Q: What does r2SCAN+rVV10 give for monoclinic Te₂S₃ (C2, no. 5)?
A: The calculated least direct gap is 0.41 eV.

Q: What does HSE06 give for Ca5Al6O14 (Cmc21)?
A: The calculated least direct gap is 6.00 eV.

Task: estimate the HSE06 result for SbAsS3 (P21/c).
Answer: calculated least direct gap 2.48 eV

Q: What does r2SCAN+U give for RbTlFeCrVO5(PO4) (C2/m)?
A: The calculated least direct gap is 1.92 eV.

Task: estimate the r2SCAN+U result for triclinic NiFe₂SiO₆ (P1̄, no. 2).
Answer: calculated least direct gap 2.75 eV

Task: estimate the r2SCAN+rVV10 result for tetragonal lanthanum vanadium sulfide LaVS₄ (I4₁/acd, no. 142).
Answer: calculated least direct gap 1.76 eV

Q: What does r2SCAN+rVV10 give for ZrRu2O7 (P21/c)?
A: The calculated least direct gap is 0.23 eV.

Q: What does HSE06 give for monoclinic Li₄Mg₃HgHf₂O₁₀ (C2, no. 5)?
A: The calculated least direct gap is 4.20 eV and the calculated band gap with spin-orbit coupling is 4.05 eV.

Q: What does HSE06 give for triclinic Ag₅(BF₄)₂F₄ (P1̄, no. 2)?
A: The calculated least direct gap is 2.16 eV.

Q: What does HSE06 give for orthorhombic K₂Ba₃Nb₂Re₂O₁₃ (Cmcm, no. 63)?
A: The calculated least direct gap is 1.07 eV.

Task: estimate the HSE06 result for tetragonal cadmium aluminum tin arsenide CdAl₂SnAs₄ (I4̄2m, no. 121).
Answer: calculated least direct gap 1.45 eV

Q: What does HSE06 give for MnCrTh2S6 (P21/c)?
A: The calculated least direct gap is 1.87 eV.

Task: estimate the r2SCAN result for orthorhombic ZnGeO₂ (Pca2₁, no. 29).
Answer: calculated least direct gap 2.70 eV

Q: What does r2SCAN+rVV10 give for trigonal GaHfSbO₆ (P3̄1c, no. 163)?
A: The calculated least direct gap is 4.33 eV.

Task: estimate the HSE06 result for monoclinic erbium nickel scandium oxide ErNi₂ScO₅ (P2/c, no. 13) (remark: 4f levels left out).
Answer: calculated least direct gap 4.68 eV

Task: estimate the HSE06 result for orthorhombic calcium tin oxide CaSnO₃ (Pnma, no. 62).
Answer: calculated least direct gap 4.29 eV and calculated band gap with spin-orbit coupling 4.19 eV
In experiments on CaSnO3 (Pnma), the optical gap is 4.44 eV (at an unstated temperature).

Q: What does HSE06 give for monoclinic strontium hafnium sulfide Sr₂Hf₂S₇ (C2/m, no. 12)?
A: The calculated least direct gap is 0.88 eV.

Q: What does HSE06 give for triclinic Bi₇CoO₆(BO₃)₄ (P1, no. 1)?
A: The calculated least direct gap is 2.62 eV.

Q: What does r2SCAN+rVV10 give for monoclinic Fe₂ScSbS₅ (C2/m, no. 12)?
A: The calculated least direct gap is 0.34 eV.

Task: estimate the r2SCAN result for triclinic barium hafnium tin telluride BaHfSnTe₅ (P1̄, no. 2).
Answer: calculated least direct gap 0.73 eV

Q: What does HSE06 give for monoclinic ThCuAsSe (P2₁/c, no. 14)?
A: The calculated least direct gap is 1.05 eV and the calculated band gap with spin-orbit coupling is 0.85 eV.

Q: What does HSE06 give for tetragonal lutetium beryllium oxide Lu₂BeO₄ (I4/mmm, no. 139)?
A: The calculated least direct gap is 4.90 eV.

Task: estimate the r2SCAN result for monoclinic yttrium silver scandium oxide YAg₂ScO₄ (P2₁/m, no. 11).
Answer: calculated least direct gap 2.89 eV

Task: estimate the r2SCAN result for Y2TiO5 (P21/c) (no spin).
Answer: calculated least direct gap 3.21 eV

Task: estimate the HSE06 result for orthorhombic YBO₃ (Pnma, no. 62).
Answer: calculated least direct gap 6.67 eV

Q: What does HSE06 give for rhombohedral ordered CdTe₀.₂₅Se₀.₇₅ (R3m, no. 160)?
A: The calculated least direct gap is 0.91 eV and the calculated band gap with spin-orbit coupling is 0.62 eV.

Q: What does HSE06 give for orthorhombic SiF₄ (Pbcn, no. 60)?
A: The calculated least direct gap is 10.34 eV.

Task: estimate the HSEsol result for monoclinic titanium iridium oxide TiIr₂O₅ (Cc, no. 9).
Answer: calculated least direct gap 2.04 eV, calculated band gap with spin-orbit coupling 1.93 eV, density 10.07 g/cm³ and energy above competing phases 142 meV/atom

Task: estimate the HSE06 result for hexagonal Al(IO₃)F₂ (P6₃, no. 173).
Answer: calculated least direct gap 4.31 eV

Q: What does r2SCAN+rVV10 give for rhombohedral bismuth sulfide Bi₂S₃ (R3̄m, no. 166)?
A: The calculated least direct gap is 0.98 eV.
Measurements on Bi2S3 (Pnma) find a smallest direct gap of 1.7 eV (electrodeposited film).

Q: What does HSE06 give for rhombohedral iron aluminum oxide FeAlO₃ (R3c, no. 161)?
A: The calculated least direct gap is 3.90 eV.

Task: estimate the r2SCAN+rVV10 result for monoclinic ScB₃S₆ (P2₁/c, no. 14).
Answer: calculated least direct gap 2.29 eV